Calculations on a sheet of PtS2 with HSE06@PBE yield a calculated E$_{gap}$ of 2.61 eV.
Calculations on HgSiNP (P3m1, No. 156) (ε = +1.5% along [11$\bar{2}$0], all other strain components zero) with PET-OMat-S (machine-learned potential) yield a softest optical mode frequency at q = 0 (negative if unstable) of 69.41 cm^-1.
With PET-OMat-S (machine-learned potential), we obtain for FeCo$_3$ (Pmmm, No. 47) (+2% [010] uniaxial strain) a mean atomic volume of 11.1 Å³/atom.
In experiments on SiC (F-43m), the shear modulus is 192 GPa (zinc blende (3C, beta), quoted earlier experiment), the Young's modulus is 450 GPa (polycrystal, CVD, average of commercial grades), the C11 is 390 GPa (cubic), the C12 is 142 GPa (β, single crystal, 298 K) and the C44 is 256 GPa (β, single crystal, 298 K). Calculations on zinc-blende SiC with PBEsol yield a G$_{Hill}$ of 187.8 GPa, an E$_{Hill}$ of 439.3 GPa, a C11 of 390.4 GPa, a C12 of 136.9 GPa and a C44 of 244.5 GPa.